## Fe₄CoPt₂Ni [Amm2, #38]
GGA-PBEsol results
lattice constant a: 4.198 Å
lattice constant b: 5.160 Å
lattice constant c: 8.948 Å
density: 12.53 g/cm³
mean distance to the nearest neighbour: 2.508 Å
shortest distance from Co to its first shell of neighbours: 2.462 Å

## Sb₃Al₃PAs₅ [P3m1, #156]
GGA-PBE results
density of states within about 0.4 eV of the Fermi level: 0.183 states/eV per atom

## wurtzite MgSe
LAK results
calculated smallest direct gap: 3.733 eV
experiment: MgSe (zinc blende, F-43m): band gap = 4.05 eV (300 K)

## CoAu₂In₃ [P3m1, #156]
GGA-PBEsol results
density: 11.41 g/cm³
mean distance to the nearest neighbour: 2.741 Å
lattice constant a: 3.216 Å
lattice constant c: 12.96 Å
mean distance from the Co site to its 6 nearest neighbours: 2.610 Å

## CdTeMoO₆ [P4̄2₁m, #113]
HSE06@PBE results
calculated smallest direct gap: 4.759 eV
experiment: band gap = 3.59 eV (tetragonal)

## GeBiSbS₄, two-dimensional crystal
PW91 results
electron affinity: 5.0 eV

## CoPt2RuSi4 [Pm]
r²SCAN results
density of states within about 0.2 eV of the Fermi level: 0.175 states/eV per atom
spin polarisation near the Fermi level: 19.99 %
largest spin moment on one atom: 0.270 μB

## Mo₅B₂Si [I4/mcm, #140], at 5 GPa
r²SCAN results
density of states within about 0.4 eV of the Fermi level: 0.577 states/eV per atom

## ordered W₀.₇₅Mo₀.₂₅ [R3̄m, #166]
PW91 results
density of states within about 0.2 eV of the Fermi level: 0.499 states/eV per atom
mean Fermi velocity: 7.740 10⁵ m/s

## AlB₇N₈ [Pmm2, #25], at 2 GPa
PBE+D3(BJ) results
mean electron effective mass: 0.55 m_e

## Al2Ge2O5 [P-3m1], on the lattice of Sc2Ge2O5
r²SCAN results
calculated smallest direct gap: 1.135 eV

## MoReTe₄ [P6̄m2, #187], at 2 GPa
r2SCAN+rVV10 results
density of states within about 0.2 eV of the Fermi level: 0.319 states/eV per atom
spin polarisation near the Fermi level: 79.32 %

## TiO₂ [P4₂/nmc, #137]
AM05 results
volume: 10 Å³/atom
experiment: TiO2 (P42/mnm): volume = 10.40 Å³/atom (diffraction)

## ordered Ba₀.₅Sr₀.₅HfO₃ [Imm2, #44], fixed BaSrTi₂O₆ cell
GGA-PBEsol results
hole mass (harmonic mean over directions): 0.779 m_e

## ordered Ba₀.₅Sr₀.₅F₂ [R3̄m, #166]
PW91 results
mean electron effective mass: 0.50 m_e

## W₂Ir₃Co₃ [Amm2, #38]
GGA-PBE results
density of states within about 0.2 eV of the Fermi level: 0.651 states/eV per atom
spin polarisation near the Fermi level: 0.97 %
largest spin moment on one atom: 0.596 μB

## ordered Cs₀.₅Rb₀.₅PbI₃ [P4/mmm, #123]
PBE+D3(BJ) results
calculated band gap: 1.2 eV

## LiAgTa2O6 [R3], -0.5% biaxial strain in the (0001) plane
GGA-PBE results
mean electron effective mass: 0.87 m_e

## Cr₂Te₃ [R3̄, #148]
MACE-MPA-0 (machine-learned potential) results
formation energy: -0.2 eV/atom

## wurtzite GaN [P63mc]
PBEsol+D3(BJ) results
bulk modulus: 184 GPa
experiment: bulk modulus = 187 GPa (wurtzite, bulk material, high-pressure X-ray diffraction)

## InScNAs [P3m1, #156]
DFT-LDA results
shear modulus (Hill average): 27.00 GPa
Young's modulus (Hill average): 73.55 GPa
elastic constant C11: 136.7 GPa
elastic constant C12: 75.71 GPa
elastic constant C13: 59.59 GPa
elastic constant C33: 138.2 GPa

## Na3Sb [Pmm2], +1.6% uniaxial strain along [010]
r²SCAN results
lattice constant a: 3.444 Å
lattice constant b: 5.498 Å
lattice constant c: 6.021 Å
density: 2.778 g/cm³
mean distance to the nearest neighbour: 3.272 Å
shortest distance from Na to its first shell of neighbours: 3.228 Å
experiment: unstrained Na3Sb (hexagonal, P63/mmc): density = 2.67 g/cm³ (calculated from crystal structure)

## ordered W₀.₅Mo₀.₅S₁.₅Se₀.₅ [P3m1, #156], biaxially strained by -2.25% in the (0001) plane
PBE+D3(BJ) results
strain normal to the (0001) plane: 0.804 %

## PdZnPb8 [C222], +2.4% biaxial strain in the (010) plane
PET-OMAD-S (machine-learned potential) results
volume: 28 Å³/atom

## ordered Mg₀.₅Zn₀.₅O [R3̄m, #166], biaxially strained by -1.5% in the (0001) plane
GGA-PBE results
volume: 10 Å³/atom

## ScInYGaN4 [P2/m], +1.6% uniaxial strain along [100], other dimensions held
GGA-PBEsol results
energy relative to the unstrained cell: 2.718 meV/atom
uniaxial stress, positive in tension: 4.782 GPa

## rhombohedral BaTiO₃ [R3m, #160], biaxially strained by +3% in the (0001) plane
GGA-PBE results
static dielectric constant: 27
experiment: unstrained BaTiO3 (trigonal perovskite, R3m): static permittivity = 500 (173 to 203 K, approximate, below 100 MHz)

## GaB₃N₂P₂ [Pmm2, #25]
rVV10 results
mean electron effective mass: 0.50 m_e

## ordered Sn₀.₇₅Si₀.₂₅O₂ [Cmmm, #65], +3% strain applied along the [001] axis
PW91 results
remark: doubtful: the gap is so narrow that the bands may be inverted
mean electron effective mass: 0.14 m_e

## HfCl4 [P2/c]
PBE+D3(BJ) results
mean electron effective mass: 2.66 m_e

## WRuCuAl [Pmmm, #47], at 7.5 GPa
r²SCAN results
volume: 14 Å³/atom

## PbGe₃ [P4̄m2, #115]
GGA-PBEsol results
remark: without LO-TO splitting
highest zone-center phonon frequency: 241 cm-1